Simulation summary

Crystal; Symmetry; measured; Functional; Volume [Å3/atom]
Y3TaN4; Cmmm, orthorhombic; -; r²SCAN; 13.2
KCrO2; P63/mmc; KCrO2 (R-3m): volume 11.97 Å³/atom (diffraction); r2SCAN+U; 12.0
Y8Si3Te3S; R-3m, rhombohedral; -; r2SCAN+rVV10; 27.6
Li2BaSiO4; P63cm; volume 12.55 Å³/atom (298 K, diffraction); r²SCAN; 12.5
CsRb3Zn2Pb2; Pm, monoclinic; -; r²SCAN; 41.8
beta-K2SO4-type rubidium tetrachlorocobaltate(II); -; volume 30.68 Å³/atom (diffraction); r2SCAN+U+rVV10; 29.3
Sr5Ga2As; I4/mcm, tetragonal; -; r²SCAN; 33.1
Cs2IrOCl5; Cmcm, orthorhombic; -; r2SCAN+rVV10; 27.4